Calculated properties

According to r2SCAN+U, BaNi(SeO4)2 [R-3] (remark: without LO-TO splitting) has a highest zone-center phonon of 886 cm⁻¹.

According to r2SCAN+rVV10, monoclinic CaSrBa<sub>2</sub>S<sub>4</sub> [P2/m] (remark: without LO-TO splitting) has a highest zone-center phonon of 255 cm⁻¹.

At the r2SCAN level, orthorhombic MgBaSi [Pnma] (remark: without LO-TO splitting) shows a highest zone-center phonon of 265 cm⁻¹.

According to r2SCAN, monoclinic Rh<sub>2</sub>Ni<sub>2</sub>TiHf<sub>2</sub>As<sub>4</sub> [Pm] (remark: without LO-TO splitting) has a highest zone-center phonon of 299 cm⁻¹.

At the r2SCAN+rVV10 level, rhombohedral AlCdSbTe [R3m] (remark: without LO-TO splitting) shows a highest zone-center phonon of 305 cm⁻¹.

At the r2SCAN level, cubic Ga<sub>4</sub>Ir<sub>4</sub>Sr<sub>3</sub> [I-43m] (remark: without LO-TO splitting) shows a highest zone-center phonon of 268 cm⁻¹.

According to r2SCAN, Gd2Zr2O7 [Fd-3m] (remark: without LO-TO splitting) has a highest zone-center phonon of 769 cm⁻¹.

According to r2SCAN+rVV10, tetragonal SnZnAg<sub>2</sub>Te<sub>4</sub> [I-42m] (remark: without LO-TO splitting) has a highest zone-center phonon of 191 cm⁻¹.

According to r2SCAN, orthorhombic Pt<sub>2</sub>Ta [Cmcm] (remark: without LO-TO splitting) has a highest zone-center phonon of 181 cm⁻¹.

At the r2SCAN level, delafossite CuRhO2 [R-3m] (remark: without LO-TO splitting) shows a highest zone-center phonon of 695 cm⁻¹.

At the r2SCAN level, tetragonal Pt<sub>4</sub>Ti<sub>2</sub>ZrSb<sub>4</sub> [I-42m] (remark: without LO-TO splitting) shows a highest zone-center phonon of 265 cm⁻¹.

According to r2SCAN+rVV10, orthorhombic GeTeSe [Immm] (remark: without LO-TO splitting) has a highest zone-center phonon of 287 cm⁻¹.

According to r2SCAN, InAl7N8 [Cm] (remark: without LO-TO splitting) has a highest zone-center phonon of 759 cm⁻¹.

At the r2SCAN level, TbNi4Si [No. 65] (remark: without LO-TO splitting) shows a highest zone-center phonon of 385 cm⁻¹.

At the r2SCAN+U level, Mn2Ge3O8 [C2/m] (remark: without LO-TO splitting) shows a highest zone-center phonon of 727 cm⁻¹.

According to r2SCAN+U, orthorhombic Mn<sub>2</sub>PO<sub>4</sub>Cl [Pna2<sub>1</sub>] (remark: without LO-TO splitting) has a highest zone-center phonon of 1081 cm⁻¹.

At the r2SCAN level, SrPtWO6 [P312] (remark: without LO-TO splitting) shows a highest zone-center phonon of 765 cm⁻¹.

At the r2SCAN+U level, calcite-type iron borate [R-3c] (remark: without LO-TO splitting) shows a highest zone-center phonon of 1228 cm⁻¹.

According to r2SCAN+rVV10, Hg2As3Br [C2/c] (remark: without LO-TO splitting) has a highest zone-center phonon of 263 cm⁻¹.

At the r2SCAN level, monoclinic VAgF<sub>6</sub> [C2/m] (remark: has imaginary modes; without LO-TO splitting) shows a highest zone-center phonon of 640 cm⁻¹.

At the r2SCAN+U+rVV10 level, orthorhombic Ti<sub>2</sub>Rb<sub>3</sub>Br<sub>9</sub> [Cmc2<sub>1</sub>] (remark: has imaginary modes; without LO-TO splitting) shows a highest zone-center phonon of 296 cm⁻¹.

According to r2SCAN+rVV10, trigonal Mo<sub>2</sub>SeS<sub>3</sub> [P3m1] (remark: without LO-TO splitting) has a highest zone-center phonon of 466 cm⁻¹.

At the r2SCAN level, Ca3Sn2O7 [Cmcm] (remark: has imaginary modes; without LO-TO splitting) shows a highest zone-center phonon of 757 cm⁻¹.

According to r2SCAN+rVV10, tetragonal potassium hexachlorostannate (remark: has imaginary modes; without LO-TO splitting) has a highest zone-center phonon of 315 cm⁻¹. In the lab, K2SnCl6 (Fm-3m) shows a highest zone-centre phonon of 322 cm⁻¹ (powder, Raman spectroscopy).